Computed values

Formula	Symmetry	Case	experimental value	Functional	Remark	Result
AgAuF4	I4/mcm	biaxially strained by +2% in the (001) plane	unstrained AgAuF4 (I4/mcm): volume = 15.12 Å³/atom (diffraction)	vdW-DF-cx	-	mean atomic volume 15.0 A^3/atom
CuAu-I ordered InGaAs2	P-4m2	-	-	GGA-PBEsol	doubtful	single-crystal elastic constant C44 41.55 GPa; Poisson's ratio (Voigt–Reuss–Hill average) 0.292; calculated Vickers hardness (empirical relation) 4.576 GPa; longitudinal wave speed cL in a polycrystal 4.355 km/s; aggregate shear-wave velocity VS 2.358 km/s; Debye temperature (elastic) 266.3 K
GaAl2B2N5	Cm	uniaxial strain ε = +1% along [001]	-	LDA	-	me* 0.41 m_0
LuLaTe6	Amm2	uniaxial strain ε = -2.4% along [100]	-	vdW-DF-C09	-	density of states N(E) averaged over approximately EF ± 0.2 eV 0.251 states/eV per atom